[r²SCAN+SOC] Zr6PdSe2 (P-62m), at 15 GPa: mean density of states in a window of roughly ±0.2 eV centred on EF = 0.476 states/eV per atom
[r²SCAN+D3(BJ)] C4H5N3O2 (P1), at 1 GPa: maximum first-shell bond length around nitrogen = 1.454 Å, relative change in volume ΔV/V0 = -5.566 %
[HSE06 hybrid DFT] Rb₂SnPbAsBi (Cm): formation energy from the elements = -0.32 eV per atom
[GGA-PBEsol] Ir₂NiSi₂ (P-3m1), constrained to the RuIr₂Si₂ lattice: mean density of states in a window of roughly ±0.2 eV centred on EF = 0.567 states/eV per atom
[WC] BaTiO3 (Pm-3m), on the lattice of BaTaO3: shear modulus (VRH average) = 99.96 GPa, isotropic Young's modulus in the Voigt–Reuss–Hill (VRH) scheme = 240.8 GPa, C11 = 240.3 GPa, C12 = 83.40 GPa, C44 = 117.5 GPa; vs experiment: unstrained BaTiO3 (cubic, Pm-3m): Young's modulus = 120 GPa (ceramic, above Tc), C11 = 214 GPa, C12 = 140 GPa, C44 = 119 GPa; unstrained BaTiO3 (tetragonal, P4mm): shear modulus = 67 GPa (polycrystal, 293 K, isotropic average from single-crystal data)
[r2SCAN meta-GGA] Pb3SnSe2Te2 (P4/mmm): volume per atom = 31.6 A^3/atom
[GGA-PBEsol] DyCd₃ (Fm-3m) (remark: not the ground state; doubtful: the cells may be in different spin or electronic states, so their differences needn't come from the stated change): formation energy from the elements = -0.30 eV per atom
[DFT-LDA] carbon disulfide (CS₂) (P4₂/mnm), under 1.5 GPa pressure: volume per atom = 20.4 A^3/atom
[BEEF-vdW] CuGeF6 (P-3) (remark: doubtful: it includes the strain energy of another functional's geometry): formation energy from the elements = -1.93 eV per atom
[HSE12s] Sc₆Mg₂O (Fm-3m), biaxially strained by -4.5% in the (110) plane: volume per atom = 19.7 A^3/atom
[HSE06 hybrid DFT] RuYbSe₃ (Pnma) (remark: doubtful: it includes the strain energy of another functional's geometry): formation energy from the elements = -0.82 eV per atom
[evGW0@r²SCAN] ordered Si₀.₅Sn₀.₅ (F-43m), biaxially strained by -0.75% in the (111) plane: calculated lowest direct band-gap energy E_dir = 1.510 eV
[MACE-MPA-0 (machine-learned potential)] In₂KAgO₂ (Cm): lowest Γ-point phonon frequency excluding acoustic modes (imaginary reported as negative) = 53.30 1/cm
[PET-OMat-S (machine-learned potential)] Y2NiPdGa (Imm2) (remark: without LO-TO splitting): highest optical phonon frequency at Γ = 206 1/cm
[GGA-PBEsol] Zn₈SeS₃Te₄ (C2): hole effective mass (harmonic mean over directions) = 0.266 mₑ
[PET-OMat-S (machine-learned potential)] HfO2 (Pca21): volume per atom = 11.2 A^3/atom; vs experiment: HfO2 (P21/c): volume = 11.53 Å³/atom (diffraction)